With r²SCAN, we obtain for Bi2 O4 Sr1 (C2/m, no. 12) a calculated band gap E<sub>g</sub> of 2.06 eV.
With RS-DDH, we obtain for BaSr2CaS4 (Cmmm) a calculated band gap E<sub>g</sub> of 3.77 eV.
With BEEF-vdW, we obtain for Ag4O3 (I41/amd) (on the lattice of Cu4O3) a calculated band gap E<sub>g</sub> of 0.00 eV.
Calculations on half-Heusler TaIrGe (-1% biaxial strain in the (110) plane) with HSE yield a calculated band gap E<sub>g</sub> of 1.57 eV. When unstrained TaIrGe (cubic half-Heusler (LiAlSi-type), F-43m) is measured, the band gap is 1.64 eV (ceramic, 300 K, UV-vis diffuse reflectance).
With HSEsol+SOC, we obtain for Ag1 Cd2 Ga1 Te4 (I-42m, no. 121) a calculated band gap E<sub>g</sub> of 0.98 eV.
Calculations on Al2 Cd2 O5 (Ima2, no. 46) (on the lattice of Ca2Al2O5) with MS1 yield a calculated band gap E<sub>g</sub> of 1.12 eV.
With r²SCAN, we obtain for Ba1 Mg1 (Pmma, no. 51) a calculated band gap E<sub>g</sub> of 0.00 eV.
Calculations on Cd1 Te2 Zn1 (R3m, no. 160) with HISS yield a calculated band gap E<sub>g</sub> of 2.04 eV.